First-principles data

Compound  Space group  System  Method  Remark  Result  expt.
tetragonal NiAu₄Cu₂  I4/mmm  Cd_Au, dopant: Cd, 6.25%  r2SCAN  -  a 5.655 Å; unit cell dimension c 6.932 Å; average of the 10 shortest interatomic distances from the doping site 2.742 Å; volume change per atom 0.371 %  -
RbEuAsS3  P21/c  -  PBEsol  -  a 9.045 Å; lattice constant b 8.107 Å; unit cell dimension c 8.623 Å  a = 9.079, b = 8.367, c = 8.675 Å (single crystal, 100 K, single-crystal X-ray diffraction, on the paper's own axes)
monazite lanthanum chromate(V)  -  N_O (site 1 of 4), site fraction 1/16  r2SCAN  -  a 6.661 Å; lattice constant b 7.254 Å; unit cell dimension c 8.386 Å; avg. dopant–NN distance 1.602 Å; volume change per atom 0.330 %  -
Mg6MnO8  Fm-3m  -  r2SCAN  -  a 8.363 Å  a = 8.381 Å (ordered defect rock salt, cubic)
Y8Sb3Te4S  R-3m  Sn substituting for Sb, 1 in 6  r2SCAN  -  a 8.621 Å; unit cell dimension c 21.36 Å; average of the 6 shortest interatomic distances from the doping site 2.992 Å; volume change per atom 0.211 %  -
tetragonal NiIn₃  P4₂/mnm  Pb_In (6-fold site), site fraction 1/24  r2SCAN  -  a 6.863 Å; unit cell dimension c 7.239 Å; average of the 2 shortest interatomic distances from the doping site 2.716 Å; volume change per atom 0.925 %  -
rhombohedral Tl₂CdSnCl₆  R3  -  r2SCAN  -  a 7.544 Å; unit cell dimension c 18.25 Å  -
Cs3ZnH5  I4/mcm  Ga substituting for Zn, 1 in 4  r2SCAN  -  a 8.275 Å; unit cell dimension c 12.33 Å; average of the 4 shortest interatomic distances from the doping site 1.601 Å; volume change per atom 1.634 %  -
tetragonal La₂Pt₃InGe₄  P4̄m2  -  r2SCAN  -  a 4.373 Å; unit cell dimension c 10.60 Å  -
trigonal Zn₃S₂Te  P3m1  Se_Te, site fraction 1/4  r2SCAN  -  a 3.960 Å; unit cell dimension c 9.702 Å; average of the 4 shortest interatomic distances from the doping site 2.435 Å; volume change per atom -2.107 %  -
monoclinic Pb₄Sn₂S₅Se  Pm  P_S (site 1 of 5), site fraction 1/20  rVV10  -  a 6.091 Å; lattice constant b 4.247 Å; unit cell dimension c 12.72 Å; average of the 6 shortest interatomic distances from the doping site 2.935 Å; volume change per atom -0.060 %  -
tetragonal YScZn₆  P4/mmm  Hg_Zn (next to 8 Zn), site fraction 1/24  r2SCAN  -  a 4.563 Å; unit cell dimension c 6.489 Å; average of the 8 shortest interatomic distances from the doping site 2.801 Å; volume change per atom 1.285 %  -
rhombohedral lanthanum lutetium oxide  R3̄  -  HSE06  -  a 5.899 Å; unit cell dimension c 15.51 Å; crystallographic density Dx 7.713 g/cm³; mean nearest-neighbour (NN) spacing 2.248 Å; shortest interatomic distance 2.222 Å  -
orthorhombic VCr₂  Cmcm  -  r2SCAN  -  a 2.866 Å; lattice constant b 12.23 Å; unit cell dimension c 4.041 Å; crystallographic density Dx 7.262 g/cm³; mean nearest-neighbour (NN) spacing 2.437 Å; shortest interatomic distance 2.416 Å  -
trigonal Hf₂Ni₃CuAl₂  P3m1  Fe_Ni (next to 3 Al, 1 Cu, 4 Hf and 3 Ni), dopant: Fe, 16.7%  r2SCAN  -  a 4.078 Å; unit cell dimension c 8.001 Å; average of the 11 shortest interatomic distances from the doping site 2.626 Å; volume change per atom 0.033 %  -
orthorhombic K₂PdS₂  Immm  Sb_Pd, site fraction 1/7  r2SCAN  -  a 3.656 Å; lattice constant b 7.207 Å; unit cell dimension c 9.426 Å; average of the 4 shortest interatomic distances from the doping site 2.674 Å; volume change per atom 2.730 %  -
cubic MnGa₁₂  Im3̄  Co_Mn, site fraction 1/4  r2SCAN  doubtful  a 7.587 Å; average of the 12 shortest interatomic distances from the doping site 2.711 Å; volume change per atom -1.222 %  -
tetragonal Be₂Zn₂STe₃  P4̄m2  Cu_Be, site fraction 1/8  r2SCAN  -  a 4.017 Å; unit cell dimension c 11.57 Å; average of the 4 shortest interatomic distances from the doping site 2.484 Å; volume change per atom 0.394 %  -
monoclinic Sn₂Ge₅Se₂Te₅  Cm  Sb_Se (next to 6 Ge), site fraction 1/6  r2SCAN  -  a 7.798 Å; lattice constant b 4.157 Å; unit cell dimension c 24.64 Å; average of the 6 shortest interatomic distances from the doping site 2.930 Å; volume change per atom 0.128 %  -
tetragonal ScPd₁₄Ag  P4/mmm  -  r2SCAN  -  a 5.558 Å; unit cell dimension c 7.888 Å  -
orthorhombic ScZr₂Fe  Pnma  -  r2SCAN  -  a 6.312 Å; lattice constant b 8.905 Å; unit cell dimension c 5.722 Å; crystallographic density Dx 5.850 g/cm³; mean nearest-neighbour (NN) spacing 2.510 Å; shortest interatomic distance 2.497 Å  -
KGeH3  P21/m  In substituting for Ge, 1 in 6  HSE06  -  a 4.853 Å; lattice constant b 5.490 Å; unit cell dimension c 7.039 Å; average of the 3 shortest interatomic distances from the doping site 1.798 Å; volume change per atom 1.916 %  -
monoclinic TaSn₃S₄Se₄  P2/m  I_Se (next to 3 Sn), site fraction 1/8  r2SCAN+D3(BJ)  -  a 6.593 Å; lattice constant b 3.708 Å; unit cell dimension c 12.27 Å; average of the 3 shortest interatomic distances from the doping site 3.018 Å; volume change per atom 3.116 %  -
monoclinic AgIn₄Bi  Pm  Pb_In (site 3 of 4), dopant: Pb, 12.5%  PBEsol  doubtful: the cells may differ in a second way, such as a distortion that only some of them made, so their differences needn't come from the stated change  a 6.719 Å; lattice constant b 3.458 Å; unit cell dimension c 6.638 Å; average of the 12 shortest interatomic distances from the doping site 3.488 Å; volume change per atom 1.601 %  -
ZnGeAs2  P-4m2  Bi substituting for Ge, 1 in 8  r2SCAN  -  a 4.033 Å; unit cell dimension c 5.693 Å; average of the 4 shortest interatomic distances from the doping site 2.767 Å; volume change per atom 2.796 %  -
tetragonal germanium(IV) sulfide  P4₂/nmc  Mg_Ge, site fraction 1/8  r2SCAN+D3(BJ)  -  a 3.468 Å; unit cell dimension c 11.10 Å; average of the 4 shortest interatomic distances from the doping site 2.377 Å; volume change per atom 0.880 %  -
tetragonal VCr₂Mn₃  P4/mmm  Co_Cr, site fraction 1/8  r2SCAN  doubtful: the cells may be in different spin or electronic states, so their differences needn't come from the stated change  a 3.012 Å; unit cell dimension c 9.032 Å; average of the 8 shortest interatomic distances from the doping site 2.582 Å; volume change per atom 22.59 %  -
orthorhombic lanthanum cuprate  Cmce  Bi_Cu, site fraction 1/4  r2SCAN  -  a 5.705 Å; lattice constant b 12.97 Å; unit cell dimension c 5.816 Å; average of the 4 shortest interatomic distances from the doping site 2.281 Å; volume change per atom 12.95 %  -
delafossite copper indium oxide  -  -  HSE06  -  a 3.310 Å; unit cell dimension c 17.34 Å  a = 3.292, c = 17.388 Å (diffraction)
In3GaSb4  C2  -  r2SCAN  -  a 18.37 Å; lattice constant b 3.146 Å; unit cell dimension c 8.209 Å  -
rhombohedral KTe₃O₆F  R3̄  -  r2SCAN  -  a 9.461 Å; unit cell dimension c 14.12 Å  a = 9.486, c = 13.774 Å (diffraction)
Au  Im-3m  Zn substituting for Au, 1 in 54  r2SCAN  -  a 3.272 Å; average of the 8 shortest interatomic distances from the doping site 2.734 Å; volume change per atom -0.476 %  -